At the HSE06@PBE level, Mg2GeO4 (Fd-3m) (-1% biaxial strain in the (110) plane) shows a theoretical smallest direct gap of 5.177 eV. Measurements on Mg2GeO4 (spinel, Fd-3m) find an optical gap of 5.1 eV (film, spectroscopic ellipsometry).

At the GW (G0W0 from PBE) level, trigonal Sc2GaN3 (P-3m1) (-0.5% (0001) biaxial strain) shows a theoretical smallest direct gap of 2.976 eV.

According to HSE06@PBE, Zn6Te5S (P31m) has a theoretical smallest direct gap of 1.924 eV.

According to PBEsol, tetragonal ZrO2 (P4_2/nmc) (+1% uniaxial deformation along [100]) has a theoretical smallest direct gap of 4.053 eV. In the lab, ZrO2 (tetragonal, P42/nmc) shows a smallest direct gap of 5.87 eV (film, nanostructure, 5 nm layers in Al2O3 nanolaminate, Al2O3 absorption subtracted, optical transmission and reflection).

According to LDA, orthorhombic GeS2 (Ibam) (-1.2% (001) biaxial strain) has a theoretical smallest direct gap of 1.727 eV.

According to r2SCAN, orthorhombic Na2SnO2 (P2_12_12_1) has a theoretical smallest direct gap of 2.729 eV.

According to LDA, Sc2InN3 (Immm) has a theoretical smallest direct gap of 1.548 eV.

According to PBEsol, a nanosheet of MoSe2 (in-plane ε_xx = ε_yy = +1%) has a theoretical smallest direct gap of 1.487 eV.

At the PBEsol level, hexagonal CdZn2O3 (P6_3mc) (uniaxial strain ∥ [0001]: +2.4%, transverse dimensions constant) (remark: doubtful: the gap is so narrow that the bands may be crossed or inverted) shows a theoretical smallest direct gap of 0.043 eV.

At the PBEsol level, trigonal La2S2Se (P-3m1) shows a theoretical smallest direct gap of 1.843 eV.

According to PBE0@PBE, a nanosheet of ZrS2 (uniaxial ε = +1.5% along the shortest lattice translation) has a theoretical smallest direct gap of 3.439 eV.

According to HSE06@PBE, trigonal ordered Na0.5Li0.5S (P3m1) (+1.5% (0001) biaxial strain) has a theoretical smallest direct gap of 2.360 eV.

At the PBE level, BaSrTi2O6 (Fm-3m) (+1.5% biaxial strain in the (001) plane, other dimensions held) shows a theoretical smallest direct gap of 1.693 eV. Experiment gives BaSrTi2O6 (alloy, Pm-3m) a smallest direct gap of 3.96 eV (film, optical transmittance).

According to GW (G0W0 from PBEsol), Cd2SSe (P3m1) (at 2 GPa) has a theoretical smallest direct gap of 1.470 eV.

According to PBE0@PBE, rhombohedral SnSSe (R3m) (uniaxial strain ∥ [1-100]: +1.6%, transverse dimensions constant) has a theoretical smallest direct gap of 1.979 eV.

According to HSE06@PBE, trigonal ordered In0.5Ga0.5P (P3m1) (+2% uniaxial deformation along [0001]) has a theoretical smallest direct gap of 1.366 eV. In the lab, unstrained In0.5Ga0.5P (alloy, F-43m) shows a band gap of 1.9 eV (295 K).

At the GLLB-SC level, monoclinic Cu2GeS3 (Cc) (+1% (001) biaxial strain) shows a theoretical smallest direct gap of 0.830 eV. When unstrained Cu2GeS3 (Cc) is measured, the band gap is 1.65 eV (powder, 295 K, quantum-efficiency edge).

According to PBE0@PBE, Ca3AsF3 (Pm-3m) has a theoretical smallest direct gap of 3.978 eV.

According to HSE06@PBE, MgS2 (R-3m) (+4.5% shear strain between [0001] and [1-100]) has a theoretical smallest direct gap of 2.134 eV.

According to RPBE, rhombohedral TlYS2 (R-3m) has a theoretical smallest direct gap of 2.651 eV.

At the WC level, tetragonal HfZr2TiSe8 (P-42m) shows a theoretical smallest direct gap of 0.221 eV.

At the LDA level, monoclinic HfO2 shows a theoretical smallest direct gap of 4.030 eV. Measurements on it find a smallest direct gap of 5.61 eV (monoclinic, powder, 300 K, diffuse reflectance).

According to PBE, HfZr4O10 (I4/m) (+1.5% biaxial strain in the (100) plane, other dimensions held) has a theoretical smallest direct gap of 3.423 eV.

According to r2SCAN, rhombohedral MgZnSn2O6 (R3) has a theoretical smallest direct gap of 2.980 eV.